First-principles data

crystal; space group; system; experiment; functional; remark; result
Pd2B (palladium boride); P-3m1, No. 164; -; Pd2B (Pnnm): volume = 12.47 Å³/atom (diffraction); r2SCAN; -; cell volume per atom 12.8 A^3/atom
MgTi4N5 (magnesium titanium nitride); Immm, No. 71; point defect V_N^{0}, N-rich conditions; -; r2SCAN; -; formation energy 3.06 eV
thallium molybdate; C2, No. 5; -; -; r2SCAN+rVV10; -; "modulus of elasticity in shear 12 GPa; Young's modulus 32 GPa"
BeSiAsP; I212121, No. 24; -; -; HSE06; -; magnetization M 0.00 Bohr magnetons per atom
MgNb8Mo7O32 (magnesium niobium molybdenum oxide); Cm, No. 8; -; -; r2SCAN+U; -; heat of formation -2.63 eV per atom
MgCd2Se2S; Cmc21, No. 36; -; -; the study of doping limits (r2SCAN+rVV10, against HSE06's band edges); -; "n-type Fermi-level pinning position below the conduction band edge -0.55 eV; Fermi-level limit for hole doping, measured upward from the top of the valence band 0.00 eV; doping limit (lesser of n-type and p-type) -0.55 eV"
LiBiP4O12; C2/c, No. 15; -; -; HSE06; -; "calculated smallest valence-to-conduction band separation at the same k-point 6.91 eV; calculated energy gap including spin-orbit interaction 5.55 eV; density ρ 3.82 g/cm^3; formation energy ΔEcp relative to the most competing phases -18 meV/atom"
BiTiNbO6 (bismuth titanium niobium oxide); Pna21, No. 33; (001) face; -; r2SCAN; -; surface formation energy 0.75 J m⁻²
HgSnAs2 (mercury tin arsenide); I-42d, No. 122; -; -; r2SCAN+rVV10; -; bulk modulus K 58 GPa
Hf2NiAl8 intermetallic; P4/mmm, No. 123; -; -; r2SCAN; -; "current spin polarisation (positive for majority spin) 0.00 %; minimum plasma frequency over all directions 3.30 eV; maximum directional plasma frequency ωp,max 5.23 eV; product of bulk resistivity and electron mean free path 14.9 10⁻¹⁶ Ω m²; (ρλ)_min (best transport axis) 12.7 10⁻¹⁶ Ω m²; product of bulk resistivity and mean free path along the least favourable axis 22.7 10⁻¹⁶ Ω m²"
grattarolaite (Fe3O3(PO4)); R3m; (02-21) surface; -; r2SCAN; may be polar; surface formation energy 1.27 J m⁻²
Lu2Pt intermetallic; Pnma, No. 62; -; -; r2SCAN+rVV10; -; magnetization M 0.00 Bohr magnetons per atom
tetragonal YOF; P4/nmm; Zn on Y's site; -; r2SCAN, against HSE06's band edges; -; "EA − EV 1.99 eV; energy separation between the deepest defect level and the nearest band edge 1.99 eV; defect luminescence band maximum 3.46 eV; classical capture barrier height in the configuration coordinate diagram 2.54 eV"
Cs2LiSbBr6; Fm-3m, No. 225; -; -; r2SCAN+rVV10; -; cell volume per atom 33.2 A^3/atom
C6H6ON2S2; P21/c, No. 14; -; -; r2SCAN+rVV10; -; cell volume per atom 11.2 A^3/atom
La3Co2B2N3; I4/mmm, No. 139; point defect V_N^{0}, N-rich conditions; -; r2SCAN; -; formation energy 2.30 eV
Mo16Ni31Ir intermetallic; Fmm2, No. 42; -; -; PBEsol; -; "modulus of elasticity in shear 108 GPa; Young's modulus 285 GPa"
Ni7MnS16 (nickel manganese sulfide); R-3, No. 148; -; -; r2SCAN; the magnetic order is undecided; "largest atom-resolved magnetic moment 4.12 μ_B; magnetisation μ0M 0.03 T"
Ra2Ru2O7 (radium ruthenium oxide); R-3m, No. 166; -; -; r2SCAN; -; heat of formation -1.59 eV per atom
(NO2)8Pd(AsF6)7F6; P-1; -; -; r2SCAN+rVV10; the magnetic order is undecided; "largest atom-resolved magnetic moment 0.39 μ_B; magnetisation μ0M 0.01 T; energy advantage of parallel spin alignment over the best alternative arrangement 0.0 meV per magnetic atom"
stannite Cu2ZnSiTe4; I-42m, No. 121; -; band gap = 1.47 eV (tetragonal); HSE06 with spin-orbit coupling; -; calculated band gap Eg 0.81 eV
Y2MoO5 (yttrium molybdenum oxide); Pnma, No. 62; -; -; HSE06; -; calculated band gap Eg 2.60 eV
Mo2RuB2 (molybdenum ruthenium boride); Pnnm, No. 58; -; -; r2SCAN; -; "modulus of elasticity in shear 167 GPa; Young's modulus 426 GPa"
MgMnO3 (magnesium manganese oxide); R-3, No. 148; -; -; HSE06; -; calculated band gap Eg 4.29 eV
lithium aluminum molybdate; P-1, No. 2; (10-1) face; -; r2SCAN+rVV10; about 0.6 eV more on a face of like energy; "EA (semi-local DFT) 4.45 eV; semilocal ionisation potential IP = E_vac − EV 8.39 eV"
Hf5CuPb3 intermetallic; P63/mcm, No. 193; (10-10) face; -; r2SCAN; on (10−10), next to Hf; r2SCAN dissociative adsorption energy of H2O (adjacent fragments) -2.00 eV
Bi2VO5; Ama2; -; -; HSE06; -; calculated smallest valence-to-conduction band separation at the same k-point 2.17 eV
γ-tin nitride; -; -; band gap = 1.6 eV (γ, spinel, direct, approximate); HSE06; -; calculated band gap Eg 1.71 eV
MgSi (magnesium silicide); P21/m, No. 11; (012) face; -; r2SCAN; -; vacuum work function 4.20 eV
perovskite bismuth indate; Pna21, No. 33; (110) face; -; r2SCAN+rVV10; "about 0.7 eV more on a face of like energy; a learned potential puts a cut that couldn't be used 0.13 J/m² lower"; "EA (semi-local DFT) 2.18 eV; semilocal ionisation potential IP = E_vac − EV 5.59 eV"
titanium disulfide; R-3m, No. 166; point defect Cl_i; -; a hydrogen-like model (on r2SCAN+rVV10's band mass); a hydrogen-like estimate; "defect donor level below the conduction band edge 0.00 eV; energy separation between the deepest defect level and the nearest band edge 0.00 eV"
Al2CTe; Pna21, No. 33; -; -; the study of doping limits (r2SCAN, against HSE06's band edges); -; "Fermi-level limit for hole doping, measured upward from the top of the valence band 0.33 eV; n-type Fermi-level pinning position below the conduction band edge -0.74 eV"